Simulation summary

Compound	Symmetry	Case	Theory	Remark	Result	measured
TiSiCSn	Pmm2	-	rev-vdW-DF2	-	heat of formation 0.41 eV atom⁻¹	-
zircon-type lutetium orthovanadate	#141	uniaxially strained by +3% along [001]	r²SCAN	-	conduction-band effective mass 1.19 m0	-
CdZnS2	#115	-4.5% isotropic strain within the (001) plane	PET-MAD-S 1.6 (machine-learned potential)	-	atomic volume 21.5 Å^3/atom	-
GdTiO2S	#123	-	GGA-PBE	-	heat of formation -2.44 eV atom⁻¹	-
SrCuOS	#47	keeping the CaCuOS lattice	GGA-PBE	-	⟨vF⟩ 5.660 10⁵ m/s	-
SnSiO4	#4	-	GGA-PBEsol	-	average distance from the Sn site to its 4 nearest neighbors 2.011 Å	-
NbVO4	#65	uniaxially strained by +1.5% along [001]	revTPSS	-	mean density of states in a window of roughly ±0.2 eV centred on EF 0.528 states/eV per atom; spin polarization near the Fermi level 92.12 %; highest spin magnetic moment among all atomic sites 1.704 Bohr magnetons	-
NdFeO3 (neodymium orthoferrite)	#221	at p = 5 GPa	PET-OMat-S (machine-learned potential)	not the ground state	atomic volume 11.1 Å^3/atom	NdFeO3 (Pnma) at ambient pressure: volume = 11.82 Å³/atom (293 K, diffraction)